Computed values

compound  space group  system  method  remark  result  expt.
wurtzite GaP  P63mc  +1.5% uniaxial strain along [1-100]  GFN1-xTB (tight binding)  -  volume per atom 22.7 Å³ per atom  unstrained GaP (F-43m): volume = 20.24 Å³/atom (diffraction)
hexagonal diamond Si  P63/mmc  +1% biaxial strain in the (10-10) plane, other dimensions held  GGA-PBEsol  -  lowest optical-branch frequency at the BZ center (negative for an imaginary mode) 99.15 cm-1  -
Na2CO3  C2/m  +1.2% biaxial strain in the (001) plane  GGA-PBE  -  strain-induced change in total energy 0.957 meV atom⁻¹; average of the two in-plane principal stresses (tension taken as positive) 1.268 GPa  -
NbVCN  No. 123  ε<sub>biax</sub> = -1.2% in the (001) plane  GGA-PBEsol  -  lattice strain perpendicular to the (001) planes 0.486 %  -
ordered In<sub>0.5</sub>Ga<sub>0.5</sub>Sb<sub>0.5</sub>As<sub>0.5</sub>  No. 160  -  r²SCAN  -  volume per atom 29.0 Å³ per atom  -
ordered Mg<sub>0.5</sub>Zn<sub>0.5</sub>O  No. 65  ε<sub>biax</sub> = -1.6% in the (001) plane  r²SCAN  -  lowest optical-branch frequency at the BZ center (negative for an imaginary mode) 62.60 cm-1  -
Hf<sub>2</sub>ScNaO<sub>6</sub>  No. 25  at 1.5 GPa  GGA-PBEsol  doubtful  reciprocal of the direction-averaged inverse hole effective mass 1.797 m0  -
In<sub>3</sub>P<sub>2</sub>Sb  No. 119  -  SevenNet-l3i5 (machine-learned potential)  -  ΔH<sub>f</sub> -0.17 eV per atom  -
rutile GeO<sub>2</sub>  No. 136  at 4 GPa  GLLB-SC  -  calculated band gap 4.05 eV  GeO2 (rutile, P42/mnm) at ambient pressure: band gap = 4.6 eV
Hg<sub>2</sub>MgSTe<sub>2</sub>  No. 156  -  GGA-PBEsol  -  modulus of rigidity (Hill average) 12.98 GPa; Young's modulus (Voigt–Reuss–Hill average) 35.41 GPa; single-crystal elastic constant C11 64.52 GPa; single-crystal elastic constant C12 34.70 GPa; single-crystal elastic constant C13 30.49 GPa; single-crystal elastic constant C33 70.01 GPa  -
ordered In<sub>0.5</sub>Al<sub>0.5</sub>Sb  No. 156  +2% [11-20] uniaxial strain, lateral dimensions fixed  r²SCAN  -  lowest optical-branch frequency at the BZ center (negative for an imaginary mode) 40.44 cm-1  -
ordered Ge<sub>0.25</sub>Si<sub>0.75</sub>  No. 115  -  GGA-PBEsol  -  a 3.880 Å; c 5.485 Å; D<sub>calc</sub> 3.155 g/cm3; mean distance to the closest neighbouring atom 2.368 Å  -
Ni<sub>4</sub>PdCo<sub>2</sub>  No. 166  -  PET-OMat-S (machine-learned potential)  -  lowest optical-branch frequency at the BZ center (negative for an imaginary mode) 60.98 cm-1  -
Mo<sub>5</sub>W<sub>2</sub>  No. 12  at 5 GPa  r²SCAN  -  a 9.443 Å; cell length b 4.437 Å; c 5.209 Å; D<sub>calc</sub> 12.96 g/cm3; mean distance to the closest neighbouring atom 2.717 Å; d<sub>min</sub>(W–first shell) 2.717 Å  -
AsAlNP  No. 160  -  GGA-PBEsol  doubtful: the gap is so narrow that the bands may be crossed or inverted  calculated direct band gap 0.863 eV  -
ordered Cd<sub>0.5</sub>Hg<sub>0.5</sub>Te  No. 156  ε<sub>biax</sub> = -2% in the (0001) plane  Stillinger-Weber (force field)  -  lowest optical-branch frequency at the BZ center (negative for an imaginary mode) 45.32 cm-1  -
LaY3N4  Cmmm  -  GGA-PBEsol  -  volume per atom 15.3 Å³ per atom  -
fcc Ca  -  -  GGA-PBE  -  DOS within ~0.2 eV of E<sub>F</sub> 1.252 states/eV per atom; Drude plasma energy ħω_p averaged over directions 4.265 eV; direction-averaged resistivity scaling figure of merit (ρ<sub>0λ</sub>) 11.98 10⁻¹⁶ Ω m²  -
Nb<sub>2</sub>YLaO<sub>8</sub>  No. 82  -  RPBE  doubtful: it includes the strain energy of another functional's geometry  ΔH<sub>f</sub> -3.02 eV per atom  -
MnCuSb  No. 119  -  DFT-LDA  -  ΔH<sub>f</sub> 0.27 eV per atom  -
NiPdGe<sub>2</sub>  No. 11  -  PET-OMAD-S (machine-learned potential)  -  volume per atom 14.5 Å³ per atom  -
Zr<sub>3</sub>Hf<sub>3</sub>CN<sub>5</sub>  No. 10  -  r²SCAN+rVV10  -  DOS within ~0.4 eV of E<sub>F</sub> 0.284 states/eV per atom  -
monoclinic WMoP3N  Cm, #8  -  BLYP  -  DOS within ~0.2 eV of E<sub>F</sub> 0.194 states/eV per atom  -
ordered GaAs<sub>0.5</sub>Sb<sub>0.5</sub>  No. 25  (001) in-plane biaxial strain of +2%, no out-of-plane cell relaxation  GGA-PBE  -  mean distance to the closest neighbouring atom 2.587 Å; d<sub>min</sub>(Sb–first shell) 2.674 Å; longest Sb–neighbour distance in the first coordination sphere 2.734 Å  -
ordered AlAs<sub>0.5</sub>Sb<sub>0.5</sub>  No. 160  ε<sub>biax</sub> = +1.6% in the (0001) plane  GGA-PBE  -  volume per atom 27.5 Å³ per atom  -
Al<sub>2</sub>GaBAs<sub>4</sub>  No. 8  +2.4% [100] uniaxial strain, lateral dimensions fixed  r²SCAN  -  reciprocal of the direction-averaged inverse hole effective mass 0.212 m0; strain-induced change in total energy 5.890 meV atom⁻¹; uniaxial normal stress (compression negative) 3.761 GPa  -
AuMg  P63/mmc  -  DFT-LDA  -  DOS within ~0.2 eV of E<sub>F</sub> 0.285 states/eV per atom; average electron speed at the Fermi level 10.24 10⁵ m/s  -
LaLi<sub>3</sub>  No. 123  -  GGA-PBEsol  without LO-TO splitting  highest Γ-point phonon frequency 309 cm-1  -
Ru<sub>2</sub>LaNaO<sub>6</sub>  No. 123  -  optB88-vdW  -  DOS within ~0.2 eV of E<sub>F</sub> 0.731 states/eV per atom; near-E<sub>F</sub> spin polarization 9.68 %; max. atomic spin moment m<sub>s</sub> 0.281 μB  -
Al<sub>2</sub>GaY<sub>3</sub>N<sub>6</sub>  No. 156  -  PET-OMat-S (machine-learned potential)  without LO-TO splitting  highest Γ-point phonon frequency 763 cm-1  -
ordered MoS<sub>1.5</sub>Se<sub>0.5</sub>  No. 164  ε<sub>biax</sub> = +3% in the (0001) plane  DFT-LDA  doubtful: the gap is so narrow that the bands may be inverted  electron effective mass 0.56 m0  -
Zr<sub>2</sub>LaNaO<sub>6</sub>  No. 121  -  r²SCAN  doubtful  electron effective mass 1.31 m0  -